{"formula": "Ti4TaCrB4", "sg": "P3m1", "case": "cell parameters taken from Ti4TaCrC4", "xc": "HSE06", "total magnetic moment per atom [μB/atom]": 0.2}
{"formula": "Y6ScGaN8", "sg": "P2/m", "xc": "HSE06", "theoretical Eg^dir [eV]": 1.318}
{"formula": "B2Al2NP3", "sg": "P3m1", "xc": "HSE06", "theoretical E_gap [eV]": 0.5}
{"formula": "LaY3Hf4O14", "sg": "R-3m", "case": "(0001) biaxial strain, ε = -1.5%", "xc": "PBEsol", "avg. in-plane stress (+ = tension) [GPa]": -5.567}
{"formula": "PtSSe", "sg": "R3m", "case": "R3m-ordered, unlike-pair fraction 50%", "xc": "GFN1-xTB (tight binding)", "remark": "doubtful: it includes the strain energy of another functional's geometry", "total energy with respect to the R-3m configuration with 25% unlike-atom pairs [meV per atom]": -15.09}
{"formula": "Ti5Pt3Ni2Ge5", "sg": "C2", "case": "at p = 5 GPa", "xc": "evGW@r²SCAN", "theoretical E_gap [eV]": 1.0}
{"formula": "Ba2FeO5", "sg": "I4mm", "case": "up-up-down spin configuration", "xc": "LDA", "remark": "doubtful: the average over energy may be far from the value at the Fermi level itself, and can even change the other way", "electronic DOS in a window of about ±0.4 eV centered on the Fermi energy [states/eV per atom]": 0.439}
{"formula": "C12H12S4", "sg": "P2_1/c", "xc": "SCAN", "electron effective mass [m0]": 2.89}
{"formula": "Pt3AgCu4", "sg": "Pmm2", "xc": "r2SCAN", "lattice parameter a [Å]": 2.721, "cell parameter along the b axis [Å]": 7.536, "cell parameter along the c axis [Å]": 5.370, "theoretical density [g/cm³]": 14.28, "mean nearest-neighbour distance [Å]": 2.573, "shortest Cu nearest-neighbour distance [Å]": 2.554}
{"formula": "TiNiGe", "sg": "P-6m2", "case": "on the lattice of TiIrGe", "xc": "HSE06", "remark": "doubtful", "largest on-site spin moment [μB]": 0.504}
{"formula": "NaBaAgHfS4", "sg": "P-42c", "xc": "HSE06", "V/N [Å3/atom]": 26}
{"formula": "Sc2TaCo", "sg": "Imm2", "xc": "HSE06", "V/N [Å3/atom]": 18}
{"formula": "VSi2C3", "sg": "Cmc2_1", "case": "Cmc21-ordered, unlike-pair fraction 56%", "xc": "SevenNet-l3i5 (machine-learned potential)", "V/N [Å3/atom]": 11}
{"formula": "CaGa2Te4", "sg": "P-42m", "xc": "HSE06", "theoretical E_gap [eV]": 1.3}
{"formula": "ordered Cd0.5Zn0.5Pd", "sg": "Fm-3m", "xc": "optB88-vdW", "V/N [Å3/atom]": 16}
{"formula": "HgSnZn2Te4", "sg": "C2/m", "xc": "LDA", "electronic DOS in a window of about ±0.2 eV centered on the Fermi energy [states/eV per atom]": 0.215}
{"formula": "TlAuSe", "sg": "Cmcm", "xc": "r2SCAN", "directionally averaged hole effective mass (harmonic mean) [m0]": 0.627}
{"formula": "Heusler MnCo2Si", "case": "(001) biaxial strain, ε = +1.6%", "xc": "LDA", "total magnetic moment per atom [μB/atom]": 1.2, "experimental value": "unstrained MnCo2Si (Heusler L2_1, Fm-3m): saturation moment per atom 1.25 μB (low temperature magnetometry)"}
{"formula": "Au4Ag2Bi3", "sg": "C2/m", "xc": "rVV10", "electronic DOS in a window of about ±0.2 eV centered on the Fermi energy [states/eV per atom]": 0.378}
{"formula": "Co2Pt2PdNi", "sg": "P4mm", "xc": "EAM (force field)", "remark": "without LO-TO splitting", "highest phonon wavenumber at q = 0 (without LO–TO splitting) [cm^-1]": 250}
{"formula": "orthorhombic ZnSiN2", "sg": "Pna21", "case": "+4.5% shear strain between [001] and [100]", "xc": "MS-B86bl", "electron effective mass [m0]": 0.33}
{"formula": "NbPtCu4", "sg": "F-43m", "xc": "MS2", "remark": "doubtful: it includes the strain energy of another functional's geometry", "ΔEf [eV atom⁻¹]": -0.2}
{"formula": "Sc2AsSb", "sg": "P4/mmm", "xc": "r²SCAN+SOC", "remark": "doubtful: it includes the strain energy of another functional's geometry", "structural energy difference relative to the P63/mmc form [meV per atom]": 59.33}
{"formula": "UAuSb2", "sg": "P4/nmm", "case": "(001) biaxial strain, ε = +3%", "xc": "rVV10", "theoretical E_gap [eV]": 0.0}
{"formula": "Co2NiGa", "sg": "P4/mmm", "xc": "PBEsol+DMFT", "highest long-lived on-site d-electron moment in the paramagnetic (PM) phase [μB]": 0.977, "largest unscreened (instantaneous) d-shell local moment [μB]": 1.633, "quasiparticle mass enhancement": 2.608}
{"formula": "Re2Pt2Se5Te3", "sg": "P3m1", "xc": "rVV10", "electronic DOS in a window of about ±0.4 eV centered on the Fermi energy [states/eV per atom]": 0.603, "spin polarisation near the Fermi level [%]": 13.08}
{"formula": "Ag3TlGa2Se6", "sg": "C2/m", "xc": "r2SCAN", "theoretical density [g/cm³]": 7.372, "mean nearest-neighbour distance [Å]": 2.666, "lattice parameter a [Å]": 6.781, "cell parameter along the b axis [Å]": 11.75, "cell parameter along the c axis [Å]": 6.886, "angle β between the conventional lattice vectors a and c [°]": 110.4}
{"formula": "Ba2HFBr2", "sg": "P-4m2", "xc": "PET-MAD-S 1.6 (machine-learned potential)", "C44 [GPa]": 19.11, "Poisson's ratio (Voigt–Reuss–Hill average)": 0.277, "aggregate compressional wave velocity VP [km s⁻¹]": 3.511, "aggregate shear-wave velocity VS [km s⁻¹]": 1.952, "Debye temperature from elastic wave velocities [K]": 220.1}
{"formula": "cadmium selenide (CdSe)", "sg": "R3m", "xc": "HSE06", "theoretical E_gap [eV]": 1.5, "experimental value": "CdSe (phase not stated): band gap 1.7 eV (bulk macrocrystals)"}
{"formula": "Co2Pd3Fe", "sg": "Pmm2", "case": "-0.5% [001] uniaxial strain", "xc": "r2SCAN", "electronic DOS in a window of about ±0.2 eV centered on the Fermi energy [states/eV per atom]": 0.798, "spin polarisation near the Fermi level [%]": -68.67, "largest on-site spin moment [μB]": 3.250}
{"formula": "CdAlAsTe", "sg": "R3m", "xc": "MS2", "directionally averaged hole effective mass (harmonic mean) [m0]": 0.231}
{"formula": "Pd7Pb", "sg": "Fm-3m", "case": "cell parameters taken from Ag7Pb", "xc": "HSE06", "electronic DOS in a window of about ±0.2 eV centered on the Fermi energy [states/eV per atom]": 0.935, "C11 [GPa]": 43.18, "C12 [GPa]": 43.11, "C44 [GPa]": 21.58}